Formula & Space group & System & measured & Functional & Theoretical E$_g$ [eV] \\
\hline
CrGeTe3 & - & sheet, +2.4% biaxial strain in its plane & - & HSEsol & 1.3 \\
Pt3Ni2Ge2Si3 & Cmmm & at 4 GPa & - & PBE+D3(BJ) & 0.0 \\
barium calcium tungsten oxide & Fm$\bar{3}$m, #225 & - & Ba2CaWO6 (I4/m): band gap = 3.6 eV (powder, diffuse reflectance) & GLLB-SC & 5.1 \\
tin(II) oxide & Pmn2$_1$, #31 & uniaxial strain ε = +0.5% along [001] & unstrained SnO (P4/nmm): band gap = 0.7 eV & GLLB-SC & 2.4 \\
Be$_2$TaScGa$_2$ & P$\bar{3}$m1, #164 & under 4 GPa & - & rSCAN & 0.0 \\
ordered Hf$_{0.5}$Ti$_{0.5}$O$_2$ & P$\bar{4}$m2, #115 & lattice fixed to that of HfZrO$_4$ & Hf0.5Ti0.5O2 (orthorhombic, Pbcn): optical gap = 3.42 eV (nanostructure, nanocrystalline sputtered film, allowed indirect transition, optical transmission) & HSE06 & 3.5 \\
ordered Sn$_{0.5}$Si$_{0.5}$C & P6$_3$mc, #186 & - & - & B3LYP & 3.1 \\
GeInSbTe4 & - & two-dimensional (2D) nanosheet, keeping the GeBiSbTe4 lattice & - & PBE & 0.0 \\